Computed values

According to r2SCAN+U+rVV10, RbPbTiCl6 (rubidium lead titanium chloride) (space group P1) has a density-of-states mass of conduction electrons of 9.8 m0, a Nc at 300 K of 7.7e+20 per cm³, an energy separation to the next conduction band of the same spin of 0.00 eV, a separation between the spin-up and spin-down conduction band minima of 0.54 eV, an effective mass of a hole (m*h) of 8.4 m0 and a hole density-of-states effective mass of 7.1 m0. At the r2SCAN+U+rVV10 level, Ni5CoBr12 (nickel cobalt bromide) (space group C2/m) shows a dNN(Ni–Br) of 2.55 Å and a dNN(Co–Br) of 2.59 Å. At the r2SCAN meta-GGA level, Y3Pt3Si2 (yttrium platinum silicide) (space group Pnma) shows a computed band gap of 0.00 eV. At the r2SCAN meta-GGA level, intermetallic Sc4NiRh (space group C2/c) shows an interband part of Im ε(ω) at a photon energy of 0.5 eV of 82, an interband part of Im ε(ω) at a photon energy of 0.75 eV of 43, an interband part of Im ε(ω) at a photon energy of 1 eV of 30, an interband part of Im ε(ω) at a photon energy of 1.25 eV of 24, an interband part of Im ε(ω) at a photon energy of 1.5 eV of 20 and an interband part of Im ε(ω) at a photon energy of 2 eV of 15. According to r2SCAN+rVV10, KOsH2Cl8 (space group P-1) has a modulus of the Os atomic spin moment with SO coupling of 1.54 μB. According to r2SCAN meta-GGA, intermetallic PtInBi (space group F-43m) has a single-crystal elastic constant C11 of 134 GPa, a single-crystal elastic constant C12 of 76.3 GPa and a single-crystal elastic constant C44 of 18.3 GPa. According to r2SCAN+rVV10, Rb4Dy3NpS8 (rubidium dysprosium neptunium sulfide) (space group R-3m) has a magnetic moment at the neptunium sites with 4f moments omitted of 3.62 μB. According to r2SCAN meta-GGA, Au2NbVS4 (gold niobium vanadium sulfide) (space group P-6m2) has an Au 5d contribution to N(EF) in states per eV per Au atom of 0.005, a Nb 4d contribution to N(EF) in states per eV per Nb atom of 0.14, a V 3d contribution to N(EF) in states per eV per V atom of 0.033 and a S 3p contribution to N(EF) in states per eV per S atom of 0.010. At the r2SCAN+rVV10 shifted to the HSE06 gap level, BaSnS2 (barium tin sulfide) (space group Pm) shows a computed absorption threshold measured from the band-gap energy of 0.04 eV, a direct absorption onset at α = 10 μm⁻¹ of 2.21 eV, a direct contribution to the absorption coefficient at 589 nm of 8.0 per μm and a maximum theoretical PV efficiency for a 0.5-micrometer-thick absorber (direct absorption only) of 31.3 %. According to r2SCAN+rVV10, KAg3Po2 (space group C2/m) has an average Bader volume of K of 23.1 Å3, an average Bader volume of Ag of 21.0 Å3 and an average Bader volume of Po of 42.6 Å3. According to r2SCAN+U, LiAgMnCl6 (lithium silver manganese chloride) (space group P-31c) has an energy above the convex hull of 33 meV atom⁻¹ and a ρ of 3.30 g/cm^3. According to GW (G₀W₀@r2SCAN), barium magnesium tetrafluoride (space group Cmc2_1) has a computed direct band gap of 11.59 eV, a quasiparticle renormalization factor Z at the VBM of 0.81, a QP renormalization factor Z_CBM of 0.89, a computed band-gap energy (incl. SOC) of 11.55 eV and a computed smallest same-k valence-to-conduction gap with SOC of 11.55 eV. Measurements on it find an optical gap of 9.5 eV (absorption onset from transmission and excitation spectra). At the r2SCAN meta-GGA level, intermetallic Sr3LaZn4 (space group P4/mmm) shows a saturation magnetisation μ_0M_s of 0.016 T and a Fermi-level spin polarization of 4 %. At the r2SCAN meta-GGA level, Cu2OF2 (space group Fddd) shows a hole eff. mass (c direction) of 2.5 m0, a hole mass along the b-axis of 2.7 m0 and a m*h,a of 11 m0. At the r2SCAN meta-GGA level, Li2ZnSn2 (space group I41/amd) shows a Zn 3d contribution to N(EF) in states per eV per Zn atom of 0.003, a Sn 5s contribution to N(EF) in states per eV per Sn atom of 0.036 and a Sn 5p contribution to N(EF) in states per eV per Sn atom of 0.14. At the r2SCAN meta-GGA level, intermetallic YSc2Pd4Ga (space group R-3m) shows a number of 4s electrons per gallium atom in filled states of 1.2, a centroid of the occupied Ga 4s PDOS (EF = 0) of -6.88 eV, a number of 4p electrons per gallium atom in filled states of 2.5 and a centroid of the occupied Ga 4p PDOS (EF = 0) of -3.19 eV. At the r2SCAN meta-GGA level, CrPd3H (chromium palladium hydride) (space group Pm-3m) shows an average volume per atom of 12.4 Å3/atom. According to r2SCAN+U, W5O11(PO4)2 (space group P2_1/c) has a magnetic moment per atom of 0.08 Bohr magnetons per atom. According to r2SCAN meta-GGA, U2Cu4As5 (uranium copper arsenide) (space group I4/mmm) has a magnetic moment per atom of 0.00 Bohr magnetons per atom. According to r2SCAN shifted to the HSE06 gap, V5Se4S4 (space group C2/m) has a computed absorption threshold measured from the band-gap energy of 0.24 eV, a direct absorption onset at α = 10 μm⁻¹ of 1.05 eV, a direct contribution to the absorption coefficient at 589 nm of 32 per μm and a maximum theoretical PV efficiency for a 0.5-micrometer-thick absorber (direct absorption only) of 17.7 %. At the r2SCAN meta-GGA level, intermetallic La6Ir4Pd (space group I-42m) shows a mean imaginary part of the interband dielectric function from 800 to 2500 nm of 30. At the r2SCAN meta-GGA level, NaAg2HCl4 (space group Fmm2) shows a density-of-states mass of conduction electrons of 0.35 m0, a Nc at 300 K of 5.1e+18 per cm³, an E_CB2 − E_CB1 of 2.07 eV, an effective mass of a hole (m*h) of 0.70 m0, a hole density-of-states effective mass of 2.0 m0 and a Nv at 300 K of 7e+19 per cm³. At the r2SCAN meta-GGA level, intermetallic LaMgAgIn (space group F-43m) shows a g(EF) of 0.41 per eV per atom. According to r2SCAN+rVV10, intermetallic Ba8RhCu2 (space group C2/m) has a number of 5p electrons per barium atom in filled states of 6.0, a centroid of the occupied Ba 5p PDOS (EF = 0) of -14.38 eV, a number of 4d electrons per rhodium atom in filled states of 9.1, a centroid of the occupied Rh 4d PDOS (EF = 0) of -2.07 eV, a number of 3d electrons per copper atom in filled states of 9.9 and a centroid of the occupied Cu 3d PDOS (EF = 0) of -2.88 eV.